| crystal | symmetry | case | theory | remark | result | lab value |
|---|---|---|---|---|---|---|
| Cs4InF5 | I4 | - | optB88-vdW | - | conduction-band effective mass 0.94 m₀ | - |
| CdNbIr2 | P4/mmm | - | vdW-DF-C09 | - | formation energy from the elements -0.3 eV atom⁻¹ | - |
| Al₂NP | Pmn2₁, orthorhombic | -2% biaxial strain parallel to (001) | DFT (r2SCAN) | - | strain energy per atom 12.24 meV atom⁻¹; mean in-plane normal stress in the tension-positive convention -6.820 GPa | - |
| SrSnO3 | R-3 | - | r²SCAN+D3(BJ) | doubtful: it includes the strain energy of another functional's geometry | formation energy from the elements -2.5 eV atom⁻¹ | - |
| MgScAg2 | Fm-3m | - | r²SCAN-L | - | mean atomic volume 19 Å^3/atom | - |
| AgCu₂Ir | Pmm2, orthorhombic | - | r²SCAN+SOC | - | formation energy from the elements 0.3 eV atom⁻¹ | - |
| C₄Hf₂NbTi | Pmm2, orthorhombic | - | MACE-MPA-0 (machine-learned potential) | - | lowest q = 0 optical phonon frequency ν_opt (minus sign if imaginary) 133.7 cm⁻¹ | - |
| Hf₂Se₄SnTe₂ | C2/m, monoclinic | - | HSE06+D3(BJ) | doubtful | computed E_gap 0.2 eV | - |
| Ag₂BrCl₃Na₂ | P4/mmm, tetragonal | - | r²SCAN-L | - | m_h* (harmonic average over directions) 0.636 m₀; ΔE_mix vs. Pm-3m Na₄Cl₃Br and Pm-3m Ag₄Cl₃Br 3.368 meV atom⁻¹ | - |
| RuRh | Pmma | - | optB88-vdW | - | mean atomic volume 14 Å^3/atom | - |
| S₄SeZr | P2/m, monoclinic | - | optB88-vdW | - | formation energy from the elements -0.9 eV atom⁻¹ | - |
| InGaAl2Sb4 | P-4m2 | at 2 GPa | PET-OMAD-S+D3(BJ) (machine-learned potential) | - | mean atomic volume 28 Å^3/atom | - |
| AsGaLa₂Ni₂ | P-6m2, hexagonal | - | DFT (r2SCAN) | - | ρ 7.072 g/cc; avg. NN distance r_NN 2.653 Å; lattice parameter a 4.150 Å; cell length c 8.501 Å; average distance from the Ga site to its 3 nearest neighbors 2.396 Å | - |
| K2YBiS4 | P2/m | - | r²SCAN+D3(BJ) | without LO-TO splitting | top zone-centre optical mode 272 cm⁻¹ | - |
| ZrS | P4/nmm | -0.8% biaxial strain in the (110) plane | rSCAN | doubtful | average Fermi velocity 4.923 10⁵ m/s | - |
| AgGe₂H₆Na | Pm, monoclinic | - | DFT-PBEsol | without LO-TO splitting | top zone-centre optical mode 1851 cm⁻¹ | - |
| CdO₆TeZn₂ | R3, rhombohedral | - | DFT-PBEsol | doubtful | total (electronic + ionic) dielectric constant 16 | - |
| Ni₂O₄Sn | Fd-3m, cubic | - | DFT-PBEsol | not the ground state | magnetization M 0.6 μ_B/atom | - |
| ZnAl2Te4 | I-4 | - | DFT-PBEsol | - | formation energy from the elements -0.4 eV atom⁻¹ | - |
| BaSc2Ag3 | P4/mmm | on the lattice of BaY2Ag3 | DFT (r2SCAN) | - | ρ × λ parallel to the c axis 31.07 10⁻¹⁶ Ω m² | - |
| Li₃NaO₂ | P-4m2, tetragonal | - | DFT-PBEsol | - | formation energy from the elements -1.6 eV atom⁻¹ | - |
| MnRh | Pm-3m, cubic | - | MS2 | - | mean atomic volume 14 Å^3/atom | volume = 14.10 Å³/atom (diffraction) |
| EuIIn₂O₄ | P4/mmm, tetragonal | - | hybrid DFT (HSE06) | without LO-TO splitting | top zone-centre optical mode 567 cm⁻¹ | - |
| HfZr3Mo4N4 | I4mm | - | DFT-PBEsol | - | formation energy from the elements -1.3 eV atom⁻¹ | - |
| As₄BaGe₄Sr | P2/m, monoclinic | - | rVV10 | - | mean atomic volume 26 Å^3/atom | - |
| AlAs₄Ga₂Tl | I-42m, tetragonal | - | DFT-PBEsol | without LO-TO splitting | top zone-centre optical mode 365 cm⁻¹ | - |
| AlHf₂Ni₂Sb | I-42d, tetragonal | - | DFT-PBEsol | doubtful | m_h* (harmonic average over directions) 0.657 m₀ | - |
| Mg2Sc3AlO8 | R-3m | - | DFT-PBEsol | - | formation energy from the elements -3.2 eV atom⁻¹ | - |
| CCaO₃ | Imm2, orthorhombic | - | rMS-RPBEl | - | mean atomic volume 13 Å^3/atom | CCaO3 (R-3c): volume = 12.22 Å³/atom (diffraction) |
| Co₂GeZn₂ | P-3m1, trigonal | - | HSEsol | - | computed E_gap 0.0 eV | - |
| CdGaSbTe | R3m, rhombohedral | +1.5% biaxial strain parallel to (0001) | SevenNet-0 (machine-learned potential) | without LO-TO splitting | top zone-centre optical mode 158 cm⁻¹ | - |
| BiCu₃S₄ | P-43m, cubic | - | DFT-PBEsol | - | computed E_gap 0.0 eV | - |